ordered AgI0.5Br0.5 (P4/mmm, no. 123) by RPBE (remark: doubtful) → DOS within ~0.2 eV of E_F 0.041 states/eV per atom
trigonal BaSi2 (P-3m1), -4.5% biaxial strain in the (0001) plane, other dimensions held by DFT-r2SCAN → DOS within ~0.2 eV of E_F 0.278 states/eV per atom, avg. Fermi velocity v_F 5.864 10⁵ m/s, total energy per atom referenced to zero strain 57.34 meV per atom, mean in-plane stress (negative in compression) -8.862 GPa
LiCuPbN2 (P-4m2, no. 115) by DFT (LDA) (remark: doubtful) → DOS within ~0.2 eV of E_F 0.123 states/eV per atom
TaVRe2 (P2/m, no. 10), fixed TaNbRe2 cell by DFT-r2SCAN → DOS within ~0.2 eV of E_F 0.542 states/eV per atom, avg. Fermi velocity v_F 5.381 10⁵ m/s
Au4Ge3 (R-3m, no. 166) by PBE+D3(BJ) → DOS within ~0.2 eV of E_F 0.327 states/eV per atom
PbSi5 (P3m1) by RPBE → DOS within ~0.2 eV of E_F 0.122 states/eV per atom
hcp Mg by DFT-PBE → DOS within ~0.2 eV of E_F 0.425 states/eV per atom, avg. Fermi velocity v_F 9.409 10⁵ m/s
calcite-type FeBO3 (R-3c), spins ferromagnetic by DFT-PBEsol → DOS within ~0.2 eV of E_F 0.393 states/eV per atom, spin polarisation of the electronic states near the Fermi level -23.78 %, maximum local spin moment 3.848 Bohr magnetons; vs experimental value: FeBO3 (R-3c): ordered moment = 4.7 μB (for Fe, at 77 K)
PdPt3SiGe3 (Pm, no. 6) by DFT-r2SCAN → DOS within ~0.2 eV of E_F 0.263 states/eV per atom
PtSb (P63/mmc, no. 194), initial structure: wurtzite by DFT-PBEsol (remark: doubtful) → DOS within ~0.2 eV of E_F 0.617 states/eV per atom, avg. Fermi velocity v_F 7.008 10⁵ m/s
MoAg (P-6m2, no. 187) by LDA (VWN) → DOS within ~0.2 eV of E_F 0.728 states/eV per atom, avg. Fermi velocity v_F 5.995 10⁵ m/s
Hf2ZrTiN4 (Cmmm, no. 65) by DFT-PBE → DOS within ~0.2 eV of E_F 0.369 states/eV per atom
AuIn2 (Fm-3m) by DFT-PBEsol → DOS within ~0.2 eV of E_F 0.347 states/eV per atom, avg. Fermi velocity v_F 11.43 10⁵ m/s, Hill shear modulus 22.49 GPa, E_Hill 61.18 GPa, elastic stiffness c11 97.23 GPa, elastic stiffness c12 60.49 GPa
ordered Sc0.5Ga0.5N (P4/mmm, no. 123), fixed ScInN2 cell by DFT-PBEsol (remark: doubtful) → DOS within ~0.2 eV of E_F 0.066 states/eV per atom
ordered ReSe0.5Te1.5 (P3m1, no. 156) by DFT (LDA) → DOS within ~0.2 eV of E_F 1.044 states/eV per atom, maximum local spin moment 0.000 Bohr magnetons
MnFeGa2 (P4/mmm, no. 123) by MS2 → DOS within ~0.2 eV of E_F 0.597 states/eV per atom, avg. Fermi velocity v_F 3.368 10⁵ m/s, spin polarisation of the electronic states near the Fermi level -55.05 %, maximum local spin moment 2.422 Bohr magnetons
AuCu3Sn4 (P2/m, no. 10), +1.5% biaxial strain in (001), no Poisson relaxation by PW91 → DOS within ~0.2 eV of E_F 0.336 states/eV per atom
CoPtAl2 (P4/mmm), +2% biaxial strain in the (001) plane by DFT-PBE → DOS within ~0.2 eV of E_F 0.351 states/eV per atom, avg. Fermi velocity v_F 6.430 10⁵ m/s, spin polarisation of the electronic states near the Fermi level 30.45 %, maximum local spin moment 0.764 Bohr magnetons, total energy per atom referenced to zero strain 6.459 meV per atom, mean in-plane stress (negative in compression) 4.128 GPa
RhPt (P4/mmm, no. 123), (110) plane strained biaxially by -1.6% by optB88-vdW → DOS within ~0.2 eV of E_F 1.831 states/eV per atom, total energy per atom referenced to zero strain 7.064 meV per atom, mean in-plane stress (negative in compression) -5.558 GPa
NiAs-type PtSn by DFT (LDA) → DOS within ~0.2 eV of E_F 0.403 states/eV per atom, avg. Fermi velocity v_F 9.007 10⁵ m/s
WTiSi2 (Pmc21, no. 26), uniaxial [010] strain of +1.5% by DFT-r2SCAN → DOS within ~0.2 eV of E_F 0.661 states/eV per atom, total energy per atom referenced to zero strain 3.347 meV per atom, tension-positive uniaxial stress 5.143 GPa
PbCdTe2 (R-3m, no. 166) by DFT-PBEsol → DOS within ~0.2 eV of E_F 0.127 states/eV per atom
ordered Ta0.5Nb0.5O2 (Cmmm, no. 65) by DFT (LDA) → DOS within ~0.2 eV of E_F 0.462 states/eV per atom
LaPt4In (F-43m, no. 216) by PW91 → DOS within ~0.2 eV of E_F 0.457 states/eV per atom
WNbS2Se2 (P3m1, no. 156) by LDA+SOC → DOS within ~0.2 eV of E_F 0.472 states/eV per atom
Ag3Sn (P-6m2), at 7.5 GPa by WC → DOS within ~0.2 eV of E_F 0.259 states/eV per atom, avg. Fermi velocity v_F 12.41 10⁵ m/s
NbZrC2 (R-3m, no. 166), fixed HfZrC2 cell by DFT-PBE → DOS within ~0.2 eV of E_F 0.343 states/eV per atom, avg. Fermi velocity v_F 5.962 10⁵ m/s, orientationally averaged unscreened plasma frequency 5.266 eV, free-carrier plasma energy in the ab plane 5.120 eV, unscreened plasma frequency along c 5.547 eV, product of resistivity and electron mean free path, averaged over directions 11.38 10⁻¹⁶ Ω m²
Sn4PbGe3 (Pm, no. 6), +0.75% shear deformation between [010] and [001] by LAK → DOS within ~0.2 eV of E_F 0.049 states/eV per atom
fcc Au by PBEsol+SOC → DOS within ~0.2 eV of E_F 0.310 states/eV per atom, avg. Fermi velocity v_F 12.59 10⁵ m/s
MnAg2Sn (Fm-3m, no. 225), fixed MnRh2Sn cell by r²SCAN+rVV10 → DOS within ~0.2 eV of E_F 0.254 states/eV per atom, avg. Fermi velocity v_F 9.165 10⁵ m/s, spin polarisation of the electronic states near the Fermi level -28.20 %, maximum local spin moment 3.931 Bohr magnetons
NbCrN2 (Pmm2, no. 25), +2.4% strain along [001], no Poisson relaxation by WC → DOS within ~0.2 eV of E_F 0.487 states/eV per atom, avg. Fermi velocity v_F 2.524 10⁵ m/s, total energy per atom referenced to zero strain 10.31 meV per atom, tension-positive uniaxial stress 14.37 GPa
MnVAsP (P3m1, no. 156), pressure: 6 GPa by DFT-PBEsol → DOS within ~0.2 eV of E_F 0.693 states/eV per atom, avg. Fermi velocity v_F 2.315 10⁵ m/s, spin polarisation of the electronic states near the Fermi level 11.02 %, maximum local spin moment 1.596 Bohr magnetons